Simulation summary

We ran LDA on As2InTl [P4/mmm] and found that its cell volume per atom is 23.8 A^3/atom. When cinnabar-phase HgSe is calculated with PET-OMAD-S (machine-learned potential), the cell volume per atom is 22.9 A^3/atom. In the lab, HgSe (F-43m) shows a volume of 27.98 Å³/atom (diffraction). When Cd2HgSe3 [P3m1] is calculated with PET-MAD-S 1.6 (machine-learned potential), the cell volume per atom is 29.2 A^3/atom. When tetradymite-type Sb2SeTe2 ((0001) in-plane biaxial strain of -0.8%) is calculated with r2SCAN+D3(BJ), the cell volume per atom is 30.6 A^3/atom. As measured, unstrained Sb2SeTe2 (R-3m) has a volume of 30.32 Å³/atom (302 K, diffraction). When Al3As5In2 [C2] ((001) in-plane biaxial strain of +1%) is calculated with PBE, the cell volume per atom is 26.0 A^3/atom. When Ga3NPSb [Cm] is calculated with PBEsol, the cell volume per atom is 18.9 A^3/atom. When C4Si2TaTi [P3m1] ((11-20) in-plane biaxial strain of +0.8%) is calculated with PBE, the cell volume per atom is 12.3 A^3/atom. When TaSiC2 [R3m] is calculated with PBEsol, the cell volume per atom is 12.2 A^3/atom. We ran PET-OMAD-S (machine-learned potential) on In2GaSb3 [P3m1] and found that its cell volume per atom is 32.6 A^3/atom. When CuAu-type GaInP2 is calculated with RPBE, the cell volume per atom is 24.4 A^3/atom. We ran LDA on BN2Sc [R32] (under an applied pressure of 12 GPa) and found that its cell volume per atom is 9.8 A^3/atom. We ran PBEsol on TaNb5N6 [Imm2] (-2% uniaxial strain along [001]) and found that its cell volume per atom is 10.5 A^3/atom. We ran PET-OMat-S (machine-learned potential) on AgCoFe2 [Pmmm] and found that its cell volume per atom is 13.3 A^3/atom. We ran PBEsol on NiSi2 [Fm-3m] and found that its cell volume per atom is 13.0 A^3/atom. As measured, it has a volume of 13.17 Å³/atom (diffraction). When Co2GeNi2Si3 [Pm] ((001) in-plane biaxial strain of -1%) is calculated with GFN1-xTB (tight binding), the cell volume per atom is 12.8 A^3/atom. When HfN4Zr3 [P-6m2] is calculated with PBE, the cell volume per atom is 12.0 A^3/atom. When perovskite AlNSc3 is calculated with PBE, the cell volume per atom is 17.2 A^3/atom. We ran MACE-MPA-0 (machine-learned potential) on CuVOTe [P4/nmm] (-1% biaxial strain in the (001) plane) and found that its cell volume per atom is 16.7 A^3/atom. We ran PBE on WP2 [Cmc21] (-2.4% biaxial strain in the (001) plane) and found that its cell volume per atom is 14.4 A^3/atom. Experiment gives unstrained WP2 (Cmc21) a volume of 14.64 Å³/atom (diffraction). We ran r2SCAN on α-Si3Ta5 ((001) in-plane biaxial strain of -1.6%) and found that its cell volume per atom is 15.5 A^3/atom. In experiments on unstrained Si3Ta5 (I4/mcm), the volume is 15.76 Å³/atom (diffraction). When rhombohedral FeLaO3 is calculated with PET-OMat-S (machine-learned potential), the cell volume per atom is 12.5 A^3/atom. In experiments on FeLaO3 (Pnma), the volume is 12.14 Å³/atom (275 K, diffraction). We ran RPBE on HfTi2W3N6 [P3m1] and found that its cell volume per atom is 10.5 A^3/atom. We ran PBE on PbBi [C2/m] (+0.5% uniaxial strain along [100]) and found that its cell volume per atom is 35.0 A^3/atom. When tetragonal perovskite BaO3Ti (-0.5% uniaxial strain parallel to [001]) is calculated with PET-OMAD-S (machine-learned potential), the cell volume per atom is 12.7 A^3/atom. In the lab, unstrained BaO3Ti (P4mm) shows a volume of 12.81 Å³/atom (298 K, diffraction). We ran PET-MAD-S 1.6 (machine-learned potential) on C5HfNb2Ta2 [R-3m] ((0001) in-plane biaxial strain of -1.5%) and found that its cell volume per atom is 11.2 A^3/atom. When CuLiS8Ti4 [F-43m] is calculated with GFN1-xTB (tight binding), the cell volume per atom is 17.4 A^3/atom. When FeNi7Pt6 [P4/mmm] is calculated with PET-OMat-S (machine-learned potential), the cell volume per atom is 13.1 A^3/atom. We ran PBE on TaVO5 [C2/m] and found that its cell volume per atom is 16.4 A^3/atom. Experiment gives TaVO5 (Pnma) a volume of 16.19 Å³/atom (diffraction). When C3Si2 [I-4m2] (+1.2% uniaxial strain parallel to [001]) is calculated with LAK, the cell volume per atom is 9.6 A^3/atom. We ran GFN1-xTB (tight binding) on Mo2SSe3 [P3m1] (remark: doubtful: it relaxed to a cell whose proportions differ from the given one's by over 8%) and found that its cell volume per atom is 19.6 A^3/atom. When Fe2MnNi2Pt3 [Cmmm] is calculated with SevenNet-0 (machine-learned potential), the cell volume per atom is 12.9 A^3/atom. When BaO6SrZr2 [P4/mmm] ((001) in-plane biaxial strain of +1%) is calculated with PBEsol, the cell volume per atom is 14.6 A^3/atom.